DFT results

PBEsol run on GaB3P4 (space group P-43m) (remark: doubtful: the gap is so narrow that the bands may be inverted) finished: electron effective mass m* = 0.23 m_0
SCAN run on InB4Sb5 (space group Cm) finished: near-Fermi-level density of states (DOS, window half-width ≈ 0.2 eV) = 0.126 states/eV per atom
AM05 run on SnGeSi2O8 (space group Pmmm), uniaxial [010] strain of +1% finished: V/N = 9.4 Å3/atom
PBE run on CsAsF6 (space group R-3) finished: lowest optical phonon frequency at Γ (imaginary shown as negative) = 28.95 cm⁻¹
PBE run on ordered Sn1.5Ge0.5C (space group P3m1) finished: near-Fermi-level density of states (DOS, window half-width ≈ 0.4 eV) = 0.193 states/eV per atom
PBEsol run on Co3PtSi4 (space group R3) finished: V/N = 11.5 Å3/atom
PBEsol run on cubic LaOF (space group F-43m) finished: V/N = 15.4 Å3/atom [experiment: LaOF (R-3m): volume = 15.96 Å³/atom (diffraction)]
MACE-MPA-0+D3(BJ) (machine-learned potential) run on Li2NbBiO6 (space group R3), R3 order with 54% unlike pairs finished: heat of formation = -1.97 eV/atom
PET-OMat-S (machine-learned potential) run on TlGaPAs (space group Pmm2) finished: Hill-averaged shear modulus GH = 28.22 GPa, Young's modulus E in the Hill approximation = 71.83 GPa, VRH Poisson's ratio = 0.273, polycrystalline longitudinal sound velocity = 3.861 km/s, polycrystalline transverse sound velocity = 2.159 km/s, θD from the mean sound velocity = 241.4 K
rSCAN run on Pb5C2Ge2Sn (space group R3m) (remark: doubtful: it includes the strain energy of another functional's geometry) finished: heat of formation = 0.85 eV/atom
SevenNet-0 (machine-learned potential) run on TiO2-II (space group Pbcn), -2% uniaxial strain along [010] finished: E(ε) − E(0) = 2.209 meV/atom, uniaxial tensile stress (negative in compression) = -3.397 GPa
revPBE+D3(BJ) run on CsH2PO4 (space group P21/m) (remark: doubtful) finished: hole effective mass mh* harmonically averaged over directions = 5.774 m_0